Computed values

With DFT-r2SCAN, we obtain for rocksalt scandium monosulphide (under biaxial strain of +1.5% in the (111) plane) an average volume per atom of 18 Å3/atom. As measured, unstrained ScS (Fm-3m) has a volume of 17.23 Å³/atom (diffraction). Calculations on MgSn5O6 (space group P4mm) (+0.75% biaxial strain in the (001) plane) with r²SCAN+D3(BJ) yield a hole eff. mass (directional harmonic avg.) of 1.266 m_0, an E(ε) − E(0) of 1.017 meV per atom and a mean in-plane stress σ$_∥$ (positive = tensile) of 1.420 GPa. With PET-OMat-S (machine-learned potential), we obtain for Na$_2$GeWSe$_6$ (space group R3) a heat of formation of -0.4 eV per atom. With DFT-PBE, we obtain for Rb$_2$PtC$_2$ (space group P$\bar{3}$m1) a lowest q = 0 optical phonon frequency ν$_{opt}$ (minus sign if imaginary) of 35.62 1/cm. Calculations on alpha-tin(II) oxide (under biaxial strain of +1.5% in the (001) plane) with PBE+D3(BJ) yield an average volume per atom of 18 Å3/atom. As measured, unstrained SnO (P4/nmm) has a volume of 17.46 Å³/atom (diffraction). With GW (G0W0@PBE), we obtain for BaTiO$_3$ (barium metatitanate) (space group Amm2) a calculated VBM–CBM gap of 3.7 eV. In the lab, BaTiO3 (tetragonal perovskite) shows a band gap of 3.2 eV (approximate value). Calculations on HgCd2S2Se (space group P3m1) (+4.5% shear strain between [0001] and [11-20]) with DFT-PBE yield an E(ε) − E(0) of 2.317 meV per atom and a shear stress τ of 0.606 GPa. Calculations on Ga2Pb (space group Fd-3m) with DFT-PBE yield a lowest q = 0 optical phonon frequency ν$_{opt}$ (minus sign if imaginary) of 42.39 1/cm. Calculations on paraelectric lithium metaniobate (under biaxial strain of -0.5% in the (0001) plane) with AM05 yield a calculated direct band gap of 2.529 eV. In experiments on unstrained LiNbO3 (R3c), the smallest direct gap is 4.3 eV (single crystal, 298 K, direct transition). Calculations on ZrFe$_6$Si$_6$ (space group Cmmm) (+2.25% strain along the [1$\bar{1}$00] axis, no transverse cell relaxation) with DFT-PBE (remark: doubtful) yield a net spin moment of 0.0 μB/atom. With DFT-PBEsol, we obtain for CuGaZn (space group Pmmm) a calculated VBM–CBM gap of 0.0 eV. Calculations on WVO$_4$ (space group Cmmm) (under biaxial strain of +1% in the (010) plane) with DFT-PBE yield a net spin moment of 0.4 μB/atom. Calculations on B$_6$N$_5$P (space group R32) (under 1 GPa pressure) with HSE06@PBE yield a calculated direct band gap of 2.771 eV. Calculations on Ba2TiSnO6 (space group Amm2) (+0.8% uniaxial strain along [001]) with DFT-PBEsol yield an average volume per atom of 14 Å3/atom. With DFT-r2SCAN, we obtain for KAuS (space group Cmcm) a calculated direct band gap of 2.644 eV. With GW (G0W0@PBE), we obtain for CaSnO$_3$ (calcium metastannate) (space group R3m) a calculated VBM–CBM gap of 3.6 eV. When CaSnO3 (orthorhombic perovskite, Pnma) is measured, the band gap is 4.4 eV. Calculations on Hf$_3$N$_2$O$_3$ (space group Cmc2$_1$) (same cell size and shape as Ti$_3$N$_2$O$_3$) with DFT-PBEsol yield an average nearest-neighbor distance of 1.930 Å and an average distance from the Hf site to its 6 nearest neighbors of 2.008 Å. Calculations on Li2CuN (space group P3m1) with PET-MAD-S 1.6 (machine-learned potential) yield a K$_0$ of 70 GPa. With PBE+U, we obtain for Mg$_2$NiOF$_4$ (space group Cmc2$_1$) a maximum atom-resolved spin moment of 1.820 Bohr magnetons. With SCAN, we obtain for Zr$_4$Cr$_2$C$_3$N$_3$ (space group P4mm) (without spin polarization) a density of states within about 0.4 eV of the Fermi energy of 0.687 states/eV per atom and a total energy with respect to the ferromagnetically initialized calculation of 454.4 meV per Cr atom. Calculations on cubic cadmium(II) telluride (+1% strain along the [111] axis, no transverse cell relaxation) with DFT-HSE06 yield a calculated direct band gap of 1.350 eV. Experimentally, unstrained CdTe (F-43m) has a band gap of 1.45 eV (bulk). With DFT-PBEsol, we obtain for CdTiN$_2$ (space group R$\bar{3}$m) (under biaxial strain of +1.6% in the (0001) plane) a calculated direct band gap of 1.084 eV. Calculations on SrAg$_2$As$_2$ (space group P4/nmm) with DFT-PBEsol yield a K$_0$ of 74 GPa. Calculations on Bi$_2$Mn$_2$O$_3$Se$_2$ (space group I4/mmm) with r²SCAN+rVV10 (remark: not the ground state) yield a net spin moment of 1.1 μB/atom.